First-principles data

alpha-PbO2-type TiO₂ by HSE06 -> calculated smallest direct band-gap energy Eg,dir 4.28 eV; vs expt.: TiO2 (anatase, I41/amd): smallest direct gap 3.98 eV (experiment quoted from earlier work)
Rb₃Bi [P6₃/mmc, hexagonal] by HSE06 -> calculated smallest direct band-gap energy Eg,dir 0.33 eV, ρ_calc 3.70 g/cm^3; vs expt.: Rb3Bi (cubic, Fm-3m): density 4.27 g/cm³ (X-ray density)
Ca₃La₃(BO₃)₅ [P6₃mc, hexagonal] by HSE06 -> calculated smallest direct band-gap energy Eg,dir 6.54 eV
CaAg2HgCl6 [R-3] by HSE06 -> calculated smallest direct band-gap energy Eg,dir 3.12 eV